{"compound": "NiSiS", "space_group": "Pca21", "method": "hybrid DFT (HSE06)", "mass density [g/cc]": 4.801, "average nearest-neighbor distance ⟨dNN⟩ [Å]": 2.221, "lattice parameter a [Å]": 5.469, "b-axis length [Å]": 5.539, "unit cell dimension c [Å]": 5.427, "average Ni-site bond length (6 nearest neighbors) [Å]": 2.289}
{"compound": "Pb2NbS5Se", "space_group": "No. 156", "method": "hybrid DFT (HSE06)", "remark": "doubtful: it includes the strain energy of another functional's geometry", "heat of formation [eV/atom]": -0.23}
{"compound": "CoNiZrSi2", "space_group": "F222", "method": "DFT (r2SCAN)", "density of states N(E) averaged over approximately EF ± 0.4 eV [states/eV per atom]": 0.623}
{"compound": "orthorhombic BaSi2", "system": "+1.5% biaxial strain in (010), no Poisson relaxation", "expt.": "BaSi2 (Pnma): smallest direct gap = 1.39 eV (film, 500 nm, 295 K, direct absorption edge from photocurrent spectrum)", "method": "hybrid DFT (HSE06)", "calculated min. direct gap [eV]": 1.560}
{"compound": "Sn2Pb4Se5Te", "space_group": "No. 156", "system": "under +2.4% shear between [1-100] and [11-20]", "method": "hybrid DFT (HSE06)", "calculated min. direct gap [eV]": 0.328}
{"compound": "AgAlS2", "space_group": "Pna21", "system": "+3% uniaxial strain along [001], other dimensions held", "method": "r2SCAN+SOC", "remark": "doubtful", "harmonic mean of the directional hole effective masses [m0]": 1.248}
{"compound": "W3V2Nb3", "space_group": "No. 71", "method": "DFT (r2SCAN)", "K0 [GPa]": 225}
{"compound": "Zn3Zr2Hf", "space_group": "No. 139", "system": "I4/mmm site ordering, fraction of unlike pairs = 56%", "method": "DFT (r2SCAN)", "heat of formation [eV/atom]": -0.30}
{"compound": "Ge5S2Se8", "space_group": "No. 12", "method": "r2SCAN+rVV10", "remark": "doubtful: the gap is so narrow that the bands may be crossed or inverted", "calculated band-gap energy [eV]": 0.08}
{"compound": "Co7Mo", "space_group": "No. 187", "method": "PET-OMat-S (machine-learned potential)", "elastic stiffness constant C44 [GPa]": 90.97, "VRH Poisson's ratio": 0.259, "polycrystalline longitudinal sound velocity [km/s]": 5.763, "vt (polycrystal) [km/s]": 3.288, "ΘD (elastic) [K]": 486.9}
{"compound": "ScLu3Ge4", "space_group": "No. 8", "system": "under biaxial strain of -2% in the (010) plane", "method": "DFT (r2SCAN)", "remark": "doubtful: the average over energy may be far from the value at the Fermi level itself, and can even change the other way", "density of states N(E) averaged over approximately EF ± 0.2 eV [states/eV per atom]": 0.426}
{"compound": "Mg4CdSeTe4", "space_group": "No. 44", "method": "DFT-PBEsol", "ΘD (elastic) [K]": 182.7, "harmonic mean of the directional hole effective masses [m0]": 0.392}
{"compound": "LiGa3", "space_group": "Pm-3m", "method": "DFT (LDA)", "density of states N(E) averaged over approximately EF ± 0.4 eV [states/eV per atom]": 0.291}
{"compound": "Co2Cu2Ru3", "space_group": "No. 12", "system": "in the Ru3Rh2Co2 lattice", "method": "DFT-PBEsol", "density of states N(E) averaged over approximately EF ± 0.2 eV [states/eV per atom]": 1.184, "spin polarisation in the vicinity of the Fermi level [%]": -18.82, "largest atomic spin magnetic moment [Bohr magnetons]": 1.381}
{"compound": "FeTi2", "space_group": "No. 139", "method": "DFT (r2SCAN)", "volume per atom [Å³ per atom]": 14.1}
{"compound": "Ag3AsO4", "space_group": "R3c", "expt.": "Ag3AsO4 (P-43n): band gap = 1.6 eV (powder)", "method": "hybrid DFT (HSE06)", "remark": "doubtful", "calculated band-gap energy [eV]": 1.29}